ordered Hg0.25Zn0.75Se0.5Te0.5 (Pmm2, No. 25), +1% biaxial strain in the (001) plane, other dimensions held by r²SCAN => average distance from each atom to its closest neighbor 2.572 Å, shortest Hg–neighbor distance in the first coordination shell 2.699 Å, distance from Hg to its farthest first-shell neighbor 2.813 Å
Mg2BVO6 (R3, No. 146) by HSE => calculated band gap Eg 4.46 eV
HfGe5N8 (I-4, No. 82) by TASK => effective mass of electrons 0.25 m₀
ordered Hf0.4Zr0.6Se2 (R-3m, No. 166) by GGA-PBE => atomic volume 22.3 Å³ per atom
CuAu-I ordered InGaAs2 (P-4m2) by HSE06+D3(BJ) => calculated minimum direct band gap 0.393 eV [experimental value: Ga0.5In0.5As (alloy, F-43m): band gap = 0.81 eV]
Ti6HfC7 (R-3m, No. 166), -3% biaxial strain in the (0001) plane by PET-OMat-S (machine-learned potential) => energy difference ΔE with respect to the unstrained lattice 30.99 meV/atom, average of the two in-plane principal stresses (tension taken as positive) -16.50 GPa
wurtzite GaAs (P63mc), at 2 GPa by SevenNet-l3i5 (machine-learned potential) => atomic volume 23.0 Å³ per atom [experimental value: GaAs (F-43m) at ambient pressure: volume = 22.59 Å³/atom (diffraction)]
Zr3Si3N8 (P-6, No. 174) by r²SCAN => atomic volume 13.6 Å³ per atom
AlW4Ti2Ta (P4/mmm, No. 123) by MACE-MPA-0 (machine-learned potential) => incompressibility 185 GPa
ordered Cd0.5Zn0.5O (P3m1, No. 156), -0.75% biaxial strain in the (10-10) plane by revPBE+D3 => calculated band gap Eg 0.18 eV
TiGeO4 (Cmmm) by GGA-PBEsol (remark: doubtful) => mean high-frequency relative permittivity 5.978, zero-frequency electronic refractive index (directional average) 2.445
Al3PN2 (Cmc21) by LDA => effective mass of electrons 0.38 m₀
CrWTaC (P-3m1, No. 164), P-3m1 order with 0% unlike pairs by GGA-PBE => electronic DOS in a window of about ±0.4 eV centered on the Fermi energy 0.781 states/eV per atom
Mo3Ti3SiGe2 (P-62m, No. 189), on the lattice of Ti3Co3SiGe2 by GGA-PBE => average distance from each atom to its closest neighbor 2.437 Å, mean bond length between the Mo site and its 12 nearest neighbours 2.661 Å
VZr2HfN4 (P4mm, No. 99) by MACE-MPA-0 (machine-learned potential) => c44 91.41 GPa
WSnO5 (Pm, No. 6), +1.2% uniaxial strain along [100] by GGA-PBE => atomic volume 13.9 Å³ per atom
Bi4P3Cl3 (Cm, No. 8) by GGA-PBE => atomic volume 29.1 Å³ per atom
zinc-blende indium(III) nitride by GGA-PBEsol => atomic volume 15.5 Å³ per atom [experimental value: InN (P63mc): volume = 15.39 Å³/atom (diffraction)]
FeCuSbAs (P3m1) by GGA-PBEsol => mass density 8.173 g/cm^3, average distance from each atom to its closest neighbor 2.433 Å, unit cell dimension a 3.799 Å, cell length c 5.138 Å, mean bond length between the Fe site and its 8 nearest neighbours 2.491 Å
cubic perovskite BaMoO3 (Pm-3m) by r²SCAN => electronic DOS in a window of about ±0.2 eV centered on the Fermi energy 0.379 states/eV per atom, isotropic shear modulus μ (Hill approximation) 93.44 GPa, Hill-averaged Young's modulus 241.6 GPa, c11 319.6 GPa, c12 131.7 GPa, c44 93.13 GPa [experimental value: shear modulus = 94 GPa (cubic perovskite)]
lanarkite (Pb2SO5), -2% uniaxial strain along [010] by GGA-PBE => harmonic mean of the directional hole effective masses 2.054 m₀, energy difference ΔE with respect to the unstrained lattice 1.132 meV/atom, longitudinal stress in uniaxial tension (+) or compression (−) -1.123 GPa
RuNi (R-3m) by optB86b-vdW => electronic DOS in a window of about ±0.2 eV centered on the Fermi energy 1.306 states/eV per atom, Fermi velocity averaged over the Fermi surface 3.682 10⁵ m/s
GaSc2Y3N6 (P3m1, No. 156) by GGA-PBE => calculated minimum direct band gap 1.032 eV
ordered Sn0.25Si0.75O2 (P3, No. 143), at 1.5 GPa by GGA-PBE => harmonic mean of the directional hole effective masses 2.149 m₀
LaLi4Ba (F-43m, No. 216) by PET-MAD-S 1.6 (machine-learned potential) => E_f 0.09 eV/atom
MoSiC2 (R3m, No. 160) by PET-OMat-S (machine-learned potential) => atomic volume 11.6 Å³ per atom
In3Cu4ScO8 (C2/m, No. 12), -1.6% biaxial strain in the (001) plane by GGA-PBE => effective mass of electrons 0.54 m₀
CdMnSSe (R3m) by GGA-PBEsol (remark: not the ground state) => atomic volume 19.4 Å³ per atom
cubic diamond (carbon) by PBE+D3(BJ) => νH 0.068, empirically predicted hardness HV 80.73 GPa, polycrystalline P-wave velocity 18.06 km/s, transverse wave speed cT in a polycrystalline solid 12.30 km/s, θD from elastic constants 2242 K [experimental value: Poisson's ratio = 0.07 (diamond, indenter), Vickers hardness = 100 GPa (diamond, nominal value), longitudinal speed of sound = 17.5 km/s (diamond), transverse speed of sound = 12.31 km/s (cubic, 298 K, quasi-isotropic), Debye temperature = 1860 K (diamond, approximate value)]
ordered AlP0.25As0.5Sb0.25 (Amm2, No. 38) by GGA-PBE => harmonic mean of the directional hole effective masses 0.250 m₀
TaSi (P63/mmc, No. 194), at 4.5 GPa by MACE-MPA-0 (machine-learned potential) => lowest zone-centre optic mode frequency (negative when imaginary) -27.67 cm-1
GeTiCSn (P3m1) by GGA-PBEsol => electronic DOS in a window of about ±0.2 eV centered on the Fermi energy 0.690 states/eV per atom, Fermi velocity averaged over the Fermi surface 2.755 10⁵ m/s